{"compound": "germanium carbide (GeC)", "space_group": "P-6m2", "system": "neutral Ge vacancy, cell size N_atoms = 36", "method": "GFN1-xTB (tight binding)", "calculated widest gap in the density of states around EF [eV]": 0.506, "calculated electronic gap between occupied and empty levels [eV]": 0.114}
{"compound": "wurtzite tin carbide", "system": "Al substituting for Sn, 1 of 18 replaced", "method": "optB88-vdW", "calculated widest gap in the density of states around EF [eV]": 1.524, "calculated electronic gap between occupied and empty levels [eV]": 0.000}
{"compound": "MoSeTe", "space_group": "P-6m2", "method": "rVV10", "calculated widest gap in the density of states around EF [eV]": 0.477, "calculated electronic gap between occupied and empty levels [eV]": 0.477}
{"compound": "8H-silicon carbide", "method": "r2SCAN", "calculated widest gap in the density of states around EF [eV]": 2.138, "calculated electronic gap between occupied and empty levels [eV]": 2.138, "experiment": "band gap 2.8 eV (8-layer polytype, optical)"}
{"compound": "α-silicon nitride", "space_group": "P31c", "system": "C substituting for N (site 4 of 4), 1 of 16 replaced", "method": "HSE06@PBE", "calculated widest gap in the density of states around EF [eV]": 3.146, "calculated electronic gap between occupied and empty levels [eV]": 2.545, "cell spin magnetic moment [μ_B]": 1, "maximum local spin moment [μ_B]": 0.230, "experiment": "undoped Si3N4 (P31c): optical gap 5.6 eV (powder, diffuse reflectance edge)"}
{"compound": "arsenic triselenide (As2Se3)", "system": "I substituting for Se (site 1 of 3) in a sheet, I doping level: 5.56%", "method": "LDA", "calculated widest gap in the density of states around EF [eV]": 0.587, "calculated electronic gap between occupied and empty levels [eV]": 0.000}
{"compound": "BaSrTi2O6", "space_group": "P4mm", "method": "PBE+U", "calculated widest gap in the density of states around EF [eV]": 2.188, "calculated electronic gap between occupied and empty levels [eV]": 2.188, "experiment": "Ba0.5Sr0.5TiO3 (alloy, Pm-3m): optical gap 3.96 eV (film)"}
{"compound": "zirconia (ZrO2)", "space_group": "Ccce", "system": "F substituting for O, doped with 6.25% fluorine and biaxially strained by +1.5% in the (110) plane", "method": "PBE", "remark": "doubtful: the moment doesn't fit the electron count, so bands are partly filled on this k-mesh", "calculated widest gap in the density of states around EF [eV]": 4.016, "calculated electronic gap between occupied and empty levels [eV]": 0.000, "experiment": "undoped ZrO2 (phase not stated): band gap 5.8 eV (indirect)"}
{"compound": "InAlSb2", "space_group": "P-4m2", "system": "neutral Sb-on-Al antisite, 32-atom cell", "method": "r2SCAN", "calculated widest gap in the density of states around EF [eV]": 0.262, "calculated electronic gap between occupied and empty levels [eV]": 0.262}
{"compound": "Ga2AlAs2Sb", "space_group": "Imm2", "method": "PBE", "calculated widest gap in the density of states around EF [eV]": 0.269, "calculated electronic gap between occupied and empty levels [eV]": 0.269}
{"compound": "β-indium monoselenide", "space_group": "P63/mmc", "method": "B3LYP", "calculated widest gap in the density of states around EF [eV]": 1.420, "calculated electronic gap between occupied and empty levels [eV]": 1.420, "experiment": "band gap 1.34 eV (single crystal, 17 K, optical absorption edge)"}
{"compound": "Hf2ZrTiO8", "space_group": "Pm", "system": "neutral O vacancy (next to 1 Ti), 24-atom cell", "method": "PBE", "calculated widest gap in the density of states around EF [eV]": 2.492, "calculated electronic gap between occupied and empty levels [eV]": 0.510}
{"compound": "1T-PtS2", "space_group": "P-3m1", "method": "optB88-vdW", "calculated widest gap in the density of states around EF [eV]": 0.399, "calculated electronic gap between occupied and empty levels [eV]": 0.399, "experiment": "band gap 0.95 eV (layer-type structure)"}
{"compound": "InYAl2N4", "space_group": "P-42m", "system": "neutral Y vacancy, 32-atom cell", "method": "HSE06", "remark": "doubtful", "calculated widest gap in the density of states around EF [eV]": 0.715}
{"compound": "Cd4ZnTe5", "space_group": "Cm", "method": "mBJ", "calculated widest gap in the density of states around EF [eV]": 1.839, "calculated electronic gap between occupied and empty levels [eV]": 1.839, "experiment": "Cd4ZnTe5 (alloy, F-43m): band gap 1.57 eV (300 K, optical transmission cut-on)"}
{"compound": "GaAl3B2P6", "space_group": "Cm", "system": "Sn substituting for Al (site 2 of 3), 1 of 9 replaced", "method": "LDA", "calculated widest gap in the density of states around EF [eV]": 0.628, "calculated electronic gap between occupied and empty levels [eV]": 0.000}